- Ta2NbC3 (I4/mmm), shear strain of +3% between the [100] and [001] directions: DFT (PBE) average nearest-neighbour interatomic distance 2.222 Å, shortest C–neighbor distance in the first coordination shell 2.207 Å, maximum distance from C to its first-shell neighbors 2.270 Å
- AuVO2 (Ama2): PBE+U magnetization M 0.00 μB/atom
- WP2 (tungsten diphosphide) (C2/m): DFT (PBEsol) ρ_calc 9.421 g/cc, average nearest-neighbour interatomic distance 2.378 Å, unit cell dimension a 8.460 Å, b 3.149 Å, c-axis lattice parameter 7.453 Å, lattice parameter β (conventional cell) 119.2 ° [experimental value: density 9.3 g/cm³ (α), a = 8.49, b = 3.162, c = 7.456 Å (alpha, monoclinic OsGe2-type, single crystal, single-crystal X-ray diffraction, on the paper's own axes)]
- MgCd2STe2 (Imm2): PET-OMat-S (machine-learned potential) G_VRH 14.76 GPa, VRH-averaged elastic modulus E 39.41 GPa, Hill-averaged Poisson ratio 0.335, longitudinal sound velocity vl (polycrystalline) 3.562 km s⁻¹, isotropic aggregate VS 1.775 km s⁻¹, Debye temperature (elastic) 187.4 K
- ScBN2 (P3m1): r2SCAN+rVV10 (remark: doubtful: it includes the strain energy of another functional's geometry) formation enthalpy -0.71 eV atom⁻¹
- In3ScO6 (R3): MACE-MPA-0+D3(BJ) (machine-learned potential) volume 12.7 Å³/atom
- Ge2InGaTe5 (P3m1): DFT (r2SCAN) DOS at the Fermi level 0.354 states/eV per atom
- RuIrCo (P3m1): DFT (r2SCAN) (remark: doubtful: it includes the strain energy of another functional's geometry) formation enthalpy 0.11 eV atom⁻¹
- Ge2CO6 (C222), at a pressure of 7.5 GPa: HSE06@PBE calculated direct gap Eg,dir 5.540 eV
- stannite Cu2CdSiTe4: DFT (PBEsol) (remark: without LO-TO splitting) highest phonon wavenumber at q = 0 (without LO–TO splitting) 352 1/cm
- Bi3Sb (R3m), +0.5% biaxial strain in the (0001) plane: DFT (PBEsol) strain energy per atom 0.414 meV/atom, average in-plane normal stress (+ tensile, − compressive) 0.409 GPa
- Fe2Co4InAl (R-3m): MACE-MPA-0 (machine-learned potential) (remark: without LO-TO splitting) highest phonon wavenumber at q = 0 (without LO–TO splitting) 345 1/cm
- Sn2SSe2Te (P3m1), at a pressure of 2 GPa: DFT-LDA volume 24.1 Å³/atom
- HfZrCN (R3m): DFT (PBEsol) volume 12.0 Å³/atom
- LaAu (Cmcm): vdW-DF2 (remark: doubtful: the pseudopotential, basis or grid may have caused an error; without LO-TO splitting) highest phonon wavenumber at q = 0 (without LO–TO splitting) 112 1/cm
- Sn2SSe (Amm2), biaxially strained by -1% in the (001) plane: rev-vdW-DF2 strain energy per atom 2.149 meV/atom, average in-plane normal stress (+ tensile, − compressive) -1.315 GPa
- matlockite-type BaFCl (P4/nmm), +0.8% biaxial strain in the (001) plane: DFT (PBE) (remark: without LO-TO splitting) highest phonon wavenumber at q = 0 (without LO–TO splitting) 266 1/cm
- Pb2SeSO6 (Pm): DFT (PBEsol) unit cell dimension a 4.501 Å, b 5.404 Å, c-axis lattice parameter 6.440 Å, ρ_calc 6.869 g/cc, average nearest-neighbour interatomic distance 1.811 Å, lattice parameter β (conventional cell) 106.5 °
- ZrWN2 (R-3m): SCAN electronic DOS in a window of about ±0.2 eV centered on the Fermi energy 0.450 states/eV per atom, mean Fermi speed 6.102 10⁵ m/s
- Ni2GeSi (Pmc21), +3% uniaxial strain along [100], other dimensions held: MACE-MPA-0 (machine-learned potential) strain energy per atom 5.748 meV/atom, uniaxial stress (tension positive) 4.696 GPa
- wurtzite BAs (P63mc): PBE+D3 mean high-frequency relative permittivity 9.544
- Al2AsSb (P-4m2): DFT-LDA harmonic mean of the directional hole effective masses 0.192 m0, G_VRH 34.95 GPa, VRH-averaged elastic modulus E 88.91 GPa, second-order elastic constant C11 118.6 GPa, second-order elastic constant C12 27.47 GPa
- alpha-quartz germanium dioxide, biaxially strained by +0.75% in the (11-20) plane: CHGNet 0.3.0 (machine-learned potential) strain energy per atom 0.333 meV/atom, average in-plane normal stress (+ tensile, − compressive) 0.484 GPa
- IrSi (iridium monosilicide) (P213): PET-MAD-S 1.6 (machine-learned potential) incompressibility 213 GPa
- B2 WMo (Pm-3m): optB88-vdW (remark: doubtful) mean Fermi speed 5.861 10⁵ m/s
- rock-salt HgS (Fm-3m): PET-OMat-S (machine-learned potential) volume 21.7 Å³/atom [experimental value: HgS (F-43m): volume 25.05 Å³/atom (diffraction)]
- MnTiS2Br2 (Pmm2): rev-vdW-DF2 calculated Eg 0.00 eV
- NaLaZr2O6 (Fm-3m): DFT (PBEsol) volume 13.9 Å³/atom
- BaSrTi2O6 (BST50) (Cm), shear strain of +4.5% between the [100] and [010] directions: DFT (r2SCAN) average electron effective mass 0.68 m0
- CaMn2PbO6 (Amm2): PBE+U max. atomic spin moment ms 3.150 μB
- Zr7P4O8 (P-1), uniaxial strain ε = +0.5% along [010]: HSE06@PBE calculated direct gap Eg,dir 1.670 eV
- GaBNP (P-6m2), at the lattice parameters of AlBNP: PBE0 calculated direct gap Eg,dir 1.356 eV